Simulation summary

Calculations on hafnium disilicide (space group Fddd, #70) with r²SCAN yield a formation energy of -0.48 eV per atom.

With r²SCAN, we obtain for Al5Ga2Zn2V3 (space group P4/mmm, #123) a density of 5.45 g/cm³, an energy above competing phases of 4 meV/atom, a cohesive energy of 3.65 eV/atom and a states at Fermi level of 0.29 per eV per atom.

With r2SCAN+rVV10, averaged at 300 K, we obtain for Sn2NaO2F5 (space group C2/m, #12) a mean hole mass of 10.96 mₑ.

Calculations on InAcSi (space group P-6m2, #187) with r²SCAN yield a magnetic moment of 0.00 μB per atom.

With RPBE, we obtain for the RhBiTe (100) surface (space group P2_1/c, #14) an adsorption energy of O by RPBE of 1.90 eV.

Calculations on AlZr3N (space group Cmcm, #63) with r²SCAN yield a magnetic moment of 0.00 μB per atom.

Calculations on SmPt2B2C (space group P4/mmm) with r²SCAN (remark: 4f levels left out) yield a calculated band gap of 0.00 eV.

With r2SCAN (on a learned potential's structures, which DFT didn't relax again where its forces were small, with any size correction from that potential's own relaxations), we obtain for ZnRbP3O9 (space group R32, #155) a migration barrier for interstitial H of 0.80 eV.

Calculations on InKClF3 (space group Cmcm, #63) with r2SCAN+rVV10 yield a density-of-states mass of the electrons of 0.64 mₑ, an electron mass in the lightest direction of 0.51 mₑ, an electron mass in the heaviest direction of 0.89 mₑ, an electrons' distance to the next band at their edge of 1.78 eV, a density-of-states mass of the holes of 16.39 mₑ and a hole mass in the lightest direction of 2.13 mₑ.

Calculations on the GaN channel strained by −2.4% with In in its plane 3, covered by nine aluminum nitride planes and then TiN with our DFT code (LDA) (remark: planes in order from the GaN) yield a sheet density of 15.8 10¹²/cm², a mean barrier height of 2.16 eV, a least buckling of a nitride plane of 0.59 Å, a depth of the electron gas of 5.64 Å and a subband splitting of 1.20 eV.

With r²SCAN, we obtain for Sr3AlP3 (space group Cmce) a calculated band gap of 1.44 eV.

Calculations on interstitial H in MgIr2Se4 (space group Fd-3m) with r2SCAN, against HSE06's band edges yield a defect's donor level, below the conduction-band bottom of 0.95 eV, an interstitial hydrogen's acceptor level above the valence-band top of 0.89 eV and a defect's deepest level, from the nearer band edge of 0.89 eV.

With evGW0 from PBE, we obtain for CaLiH3 (space group Pm-3m, #221) a least direct gap by evGW0 of 5.13 eV.

Measurements on LiCoO2 (R-3m) find a volume of 8.04 Å³/atom (298 K, diffraction). With r²SCAN, we obtain for layered LCO (space group R-3m, #166) a volume of 7.9 Å³ per atom.

Calculations on Be15MgS16 (space group I-43m, #217) with r²SCAN yield a density of 2.34 g/cm³ and an energy above competing phases of 24 meV/atom.

Calculations on NiAs-type BiRh with GGA-PBE yield a formation energy of -0.15 eV per atom.

Calculations on the Al2Ga2SeS5 (001) surface (space group P2/m, #10) with band alignment in G0W0 (on r2SCAN's bands) yield an ionisation energy by G0W0 of 8.46 eV and an electron affinity by G0W0 at the most stable face of 5.49 eV.

With r2SCAN+rVV10, we obtain for indium sulfide bromide (space group P2_1/m, #11) a magnetic moment of 0.00 μB per atom.

With GGA-PBE, we obtain for the IrCa2 (110) surface (space group I4/mcm, #140) a work function of 2.56 eV.

Calculations on double perovskite MgCa2TeO6 (pH: 7) with a Pourbaix diagram (r2SCAN, with tabulated energies of ions and oxides) yield a driving force to decompose in water at pH 7 and 1.23 V of 0.11 eV per atom, a share of its atoms other than O and H that dissolve or leave as gas at pH 7 and 1.23 V of 100 % and a volume of the solids with oxygen that it turns into at pH 7 and 1.23 V, over its own of 0.0.

Calculations on a H_i center in magnesium scandium sulfide thiospinel with r2SCAN, against HSE06's band edges yield an interstitial hydrogen's donor level below the conduction-band bottom of 0.51 eV, a defect's acceptor level, above the valence-band top of 2.12 eV and a defect's deepest level, from the nearer band edge of 0.51 eV.

Calculations on GaNiSb (space group R-3m, #166) with r²SCAN yield a density of 7.75 g/cm³, a cohesive energy of 3.54 eV/atom and a states at Fermi level of 0.393 per eV per atom.

With r2SCAN+U, we obtain for a V_O⁰ center in 2H-barium cobaltite (O-rich) a formation energy of 1.81 eV.

Calculations on Zn-doped (10^18.6 cm⁻³) GaSb alloyed with 10% GaAs and grown at 700 °C with an anion share of 0.8 with VASP (PBEsol with hybrid band edges) yield a log10 of the holes per cm³ of 18.61, a log10 of the compensating charge per cm³ of 15.62 and a supersaturation of -0.822 eV.